Calculated properties

CdSn2Te3 (space group P-3m1, No. 164), Cd_i^0, 24 atoms per supercell, pure elements as reference | GGA-PBE (remark: doubtful) | E_f: 1.12 eV
ordered In0.5Ga0.5AlSe3 (space group P1, No. 1) | r²SCAN+D3(BJ) | calculated band gap: 1.80 eV
Al2NbNi (space group I-4m2, No. 119) | GGA-PBE | ΔE_f: -0.27 eV/atom
NaGeNO (space group Pca21), (100) surface, 14.0 Å film | GGA-PBEsol | calculated direct band gap: 2.362 eV
TaIrSi2 (space group Pmn21), (100) surface, 8.3 Å film | MACE-MPA-0 (machine-learned potential) | surface energy: 1.42 J/m^2
Se4SnV (space group P2/m, No. 10), 2D sheet, layer count 2 | r²SCAN+D3(BJ) | mean nearest-neighbour distance: 2.553 angstrom | out-of-plane distance between the outermost atoms: 9.141 angstrom | mean interlayer spacing ⟨d⟩: 6.027 angstrom
rock-salt ZnO (space group Fm-3m), (110) surface, 10.6 Å film | DFT-LDA (remark: doubtful: it includes the strain energy of another functional's geometry) | surface energy: 1.85 J/m^2
ordered InTe0.25Se0.25S0.5 (space group Cm, No. 8), 2D sheet, layer number N = 1 | HSE06@PBE | calculated direct band gap: 2.041 eV
beta-Si3N4 (space group P63/m), (0001) surface, 7.3 Å film | HSE06@PBE | calculated band gap: 3.26 eV; vs experiment: bulk Si3N4 (amorphous): band gap 5.0 eV (approximate value)
LaRbS2 (space group R-3m, No. 166), Y_La, site fraction 1/7 | GGA-PBEsol | substitution energy E_sub: 0.07 eV
GePdPtSi (space group Pm, No. 6), V_Ge^0 (next to 4 Pd, 2 Pt and 2 Si), 32-atom supercell | r²SCAN | DOS within ~0.4 eV of E_F: 0.229 states/eV per atom
Sr2CrReO6 (space group Fm-3m) | GGA-PBE (remark: doubtful) | DOS within ~0.4 eV of E_F: 0.233 states/eV per atom | spin polarisation near the Fermi level: -86.26 % | maximum spin magnetic moment on a single atom: 2.002 Bohr magnetons
AuKS(100) surface (space group Cmcm, No. 63), 6.3 Å slab | WC | surface energy: 0.27 J/m^2
Al2N3Ru(010) surface (space group Pmmn, No. 59), 6.2 Å slab | GGA-PBEsol | work function: 4.00 eV
RuFe2 (space group Fmmm) | GGA-PBE | magnetic moment: 1.92 μ_B/atom
AlO4Ta(100) surface (space group C2/m, No. 12), 11.6 Å slab | HSE06@PBE | calculated direct band gap: 5.934 eV
As2Ga3P (space group P3m1, No. 156) | PET-MAD-S 1.6 (machine-learned potential) | atomic volume: 21.9 Å^3/atom
AlBN2 (space group Cm, No. 8) | GGA-PBE | atomic volume: 8.8 Å^3/atom
Nb2W3 (space group Fmmm, No. 69) | r²SCAN (remark: doubtful: it includes the strain energy of another functional's geometry) | ΔE_f: -0.04 eV/atom
ordered Mg0.25Zn0.75O(010) surface (space group Amm2, No. 38), 11.9 Å slab | GGA-PBE (remark: doubtful: the gap is so narrow that the bands may be crossed or inverted) | calculated band gap: 0.09 eV; vs experiment: Mg0.25Zn0.75O (alloy, P63mc): band gap 3.83 eV (film, optical absorption)
zincblende Si0.5Sn0.5, As_Sn, site fraction 1/16 | GGA-PBEsol | calculated energy gap between occupied and unoccupied states: 0.000 eV
Bi2GeTe4 (space group R-3m, No. 166), 2D sheet, layer number N = 1 | rVV10 | CBM depth below vacuum: 4.41 eV
ilmenite NiTiO3 (space group R-3) | GGA-PBEsol | lattice parameter a: 5.006 angstrom | cell parameter along the c axis: 13.56 angstrom | theoretical density: 5.234 g/cm^3 | mean nearest-neighbour distance: 1.904 angstrom | minimum atomic pair distance r_min: 1.876 angstrom; vs experiment: a = 5.03, c = 13.79 Å, density 5 g/cm³ (hexagonal, 298 K)
hexagonal NiSe(10-10) surface (space group P63/mmc, No. 194), 9.4 Å slab | MACE-MPA-0 (machine-learned potential) | surface energy: 0.46 J/m^2